Q: What does SCAN give for Ta2RuN3 (space group P-6)?
A: The theoretical band gap Eg is 0.0 eV.

Q: What does DFT-HSE06 give for cubic ZrO2 (under 4 GPa pressure)?
A: The theoretical Eg^dir is 5.580 eV.
Experiment gives ZrO2 (monoclinic, P21/c) at ambient pressure a smallest direct gap of 5.3 eV (electron energy loss spectroscopy).

Task: estimate the rSCAN result for ScHf2TaO8 (space group I-4) (+3% biaxial strain in the (001) plane).
Answer: orientationally averaged effective hole mass (harmonic average) 1.573 m_e

Q: What does PBE+D3(BJ) give for TaSSe (space group P-6m2, #187) (remark: without LO-TO splitting)?
A: The highest optical phonon frequency at Γ is 387 cm⁻¹.